DFT results

compound  symmetry  case  theory  remark  result  experiment
orthorhombic Ag3Sb  Pmm2, #25  +0.8% uniaxial strain parallel to [100]  r²SCAN  -  electronic density of states near the Fermi level (within about 0.2 eV) 0.279 states/eV per atom; mean Fermi speed 8.982 10⁵ m/s; elastic strain energy 0.217 meV atom⁻¹; uniaxial stress (tension positive) 0.385 GPa  -
ZrSi5N8  R-3m  -  PET-OMat-S (machine-learned potential)  -  atomic volume 9.4 Å³ per atom  -
epsilon-InSe  P-6m2  -1.5% biaxial strain in the (0001) plane  PBE+D3(BJ)  -  lattice parameter a 3.964 Å; c-axis lattice parameter 16.74 Å; mass per unit volume 5.650 g/cm³; average distance from each atom to its closest neighbor 2.642 Å; minimum distance from Se to its nearest neighbors 2.641 Å; longest center-to-vertex distance in the Se coordination polyhedron 2.642 Å  unstrained InSe (P-6m2): a = 4.005, c = 16.64 Å (X-ray diffraction); unstrained InSe (phase not stated): density = 5.55 g/cm³
tetragonal NbBiSr2O6  P4/mmm, #123  external pressure of 5 GPa  GGA-PBE  -  atomic volume 15.0 Å³ per atom  -
monoclinic Ge3SeTe2  C2/m, #12  -  r²SCAN  -  lattice parameter a 7.166 Å; b 12.43 Å; c-axis lattice parameter 7.164 Å; mass per unit volume 6.099 g/cm³; average distance from each atom to its closest neighbor 2.883 Å; lattice parameter β (conventional cell) 109.5 deg  -
Ru4CoNiAl6  Cmmm  +2% biaxial strain in the (001) plane  GGA-PBEsol  -  longest center-to-vertex distance in the Ni coordination polyhedron 2.940 Å; out-of-plane strain normal to (001) -1.790 %  -
monoclinic ordered Hf0.5Ti0.5VO4  Cm, #8  -  PET-OMat-S (machine-learned potential)  -  atomic volume 12.3 Å³ per atom  -
TlSe-type indium monotelluride  -  sheared by +3% between the [100] and [001] axes  optB88-vdW  -  elastic strain energy 1.265 meV atom⁻¹; shear stress 0.401 GPa  -
orthorhombic PdRbCsIBr5  Imm2, #44  -  rev-vdW-DF2  -  bulk modulus K 15 GPa  -
SnWTe4  -  2D sheet  GGA-PBE  doubtful: it includes the strain energy of another functional's geometry  formation energy from the elements 0.09 eV atom⁻¹  -
Al2PAs  R3m  -  PET-OMat-S (machine-learned potential)  -  Hill shear modulus 42.86 GPa; VRH Young's modulus 107.8 GPa; elastic constant C11 138.7 GPa; elastic constant C12 45.43 GPa; elastic constant C13 36.92 GPa; elastic constant C33 149.8 GPa  -
monoclinic Ge7Se6Te  C2/m, #12  -  PET-OMat-S (machine-learned potential)  -  atomic volume 23.4 Å³ per atom  -
rhombohedral SnPbTe2  R-3m, #166  -  DFT-LDA  -  atomic volume 31.9 Å³ per atom  -
cubic AuK2AsCl6  Fm-3m, #225  -  GGA-PBEsol  -  atomic volume 26.2 Å³ per atom  -
rhombohedral Sn3PbCo3Mn  R3, #146  -  GGA-PBEsol  -  atomic volume 16.0 Å³ per atom  -
TaNbW2C4  P2/m  -0.5% biaxial strain in the (100) plane  r²SCAN  -  lattice parameter a 5.422 Å; b 3.113 Å; c-axis lattice parameter 5.387 Å; mass per unit volume 13.35 g/cm³; average distance from each atom to its closest neighbor 2.194 Å; minimum distance from W to its nearest neighbors 2.184 Å  -